Crystal, Space group, Case, Theory, Remark, Result, measured
RuCoGa₂, "P4/mmm, No. 123", in the RuPtGa₂ lattice, DFT (r2SCAN), -, "Drude plasma energy (along c) 5.025 eV; resistivity times mean free path, ρλ (mean over directions) 13.11 10⁻¹⁶ Ω m²; resistivity times mean free path, ρλ (in the basal plane) 14.52 10⁻¹⁶ Ω m²; resistivity times mean free path, ρλ (along c) 10.97 10⁻¹⁶ Ω m²", -
BaSrZn₂Sn₂, "P-3m1, No. 164", -, DFT-PBEsol, doubtful, "Drude plasma energy (along c) 0.824 eV; resistivity times mean free path, ρλ (along c) 209.7 10⁻¹⁶ Ω m²", -
BaSrPdGa, "R3m, No. 160", -, DFT-PBEsol, doubtful, "Drude plasma energy (along c) 2.758 eV; resistivity times mean free path, ρλ (along c) 27.38 10⁻¹⁶ Ω m²", -
Y₂SnN, "R-3m, No. 166", -, DFT-PBEsol, doubtful, "Drude plasma energy (along c) 2.078 eV; resistivity times mean free path, ρλ (along c) 64.03 10⁻¹⁶ Ω m²", -
LuZnGa₃, "I4mm, No. 107", -, DFT (r2SCAN), doubtful, Drude plasma energy (along c) 3.261 eV, -
TiPd₂Cu, "I4/mmm, No. 139", -, DFT (r2SCAN), doubtful, Drude plasma energy (along c) 5.079 eV, -
Zn₂InN, "R-3m, No. 166", -, DFT (r2SCAN), doubtful, "Drude plasma energy (along c) 3.369 eV; resistivity times mean free path, ρλ (along c) 21.14 10⁻¹⁶ Ω m²", -
BaCu₂In, "R-3m, No. 166", in the BaPt₂In lattice, DFT (r2SCAN), doubtful, "Drude plasma energy (along c) 2.294 eV; resistivity times mean free path, ρλ (along c) 38.01 10⁻¹⁶ Ω m²", -
V₄Nb, "R-3m, No. 166", -, DFT-PBEsol, doubtful, Drude plasma energy (along c) 6.502 eV, -
PdCoO₂ delafossite, -, -, DFT-PBEsol, doubtful: two programs disagree under PBEsol, "Drude plasma energy (along c) 0.345 eV; resistivity times mean free path, ρλ (along c) 1848 10⁻¹⁶ Ω m²", "plasma energy 0.285 eV (single crystal, along c, 295 K, polarized reflectance)"
RuCoNiAl₃, "P4mm, No. 99", +2% biaxial (001) strain at constant perpendicular cell length, DFT (r2SCAN), doubtful, Drude plasma energy (along c) 3.424 eV, -
CoAl, P4/mmm, -, DFT-PBEsol, doubtful, Drude plasma energy (along c) 4.037 eV, -
YTiCu2, P4/mmm, -, DFT (r2SCAN), -, "Drude plasma energy (along c) 3.220 eV; resistivity times mean free path, ρλ (mean over directions) 11.85 10⁻¹⁶ Ω m²; resistivity times mean free path, ρλ (in the basal plane) 10.67 10⁻¹⁶ Ω m²; resistivity times mean free path, ρλ (along c) 15.21 10⁻¹⁶ Ω m²", -
LaPt₂Al₂, "I4/mmm, No. 139", -, DFT (r2SCAN), doubtful, Drude plasma energy (along c) 4.109 eV, -
Ru₂Al₃, "P-3m1, No. 164", -, r2SCAN+D3(BJ), doubtful, Drude plasma energy (along c) 3.194 eV, -
BaCaZn₂Sn₂, "P-3m1, No. 164", -, DFT-PBEsol, doubtful, "Drude plasma energy (along c) 2.482 eV; resistivity times mean free path, ρλ (along c) 46.23 10⁻¹⁶ Ω m²", -